At the DD-RSH-CAM level, Ruddlesden–Popper Sr$_{3}$Ti$_{2}$O$_{7}$ shows a calculated min. direct gap of 4.969 eV.

According to LDA, Ni in Fm-3m (+0.5% biaxial strain in the (110) plane) has a calculated band gap of 0.00 eV. In the lab, unstrained Ni (Fm-3m) shows a band gap of 0 eV (a metal, no gap).

According to SOGGA, ZrTiSi in Pnma has a density of states N(E) averaged over approximately E$_{F}$ ± 0.4 eV of 0.982 states/eV per atom.

According to Stillinger-Weber (force field), hexagonal CdTe (remark: without LO-TO splitting) has an ω$_{max}$(Γ) of 204 cm^-1. As measured, CdTe (F-43m) has a highest zone-centre phonon of 141 cm⁻¹ (Raman scattering).

According to rVV10, Sr3In2O4Te2 in R-3m (at 3 GPa) has a density of states N(E) averaged over approximately E$_{F}$ ± 0.4 eV of 0.279 states/eV per atom.

At the r²SCAN level, Mg3CdZnSeTe4 in Cm shows an orientationally averaged effective hole mass (harmonic average) of 0.572 m0, a VRH shear modulus G of 15.74 GPa, a Young's modulus (Voigt–Reuss–Hill average) of 41.89 GPa, a Voigt-Reuss-Hill Poisson ratio ν$_{VRH}$ of 0.331 and a v$_{L}$ (polycrystal) of 3.748 km s⁻¹.

At the MACE-MPA-0 (machine-learned potential) level, HfN in F-43m shows a Debye temperature from elastic constants of 344.9 K. Measurements on HfN (B1, Fm-3m) find a Debye temperature of 421 K (calorimetric, computed per mole of metal atoms, not per mole of all atoms, low-temperature specific heat).

According to HSE06, Hf$_{3}$Ni$_{4}$ in No. 139 has a calculated band gap of 0.00 eV.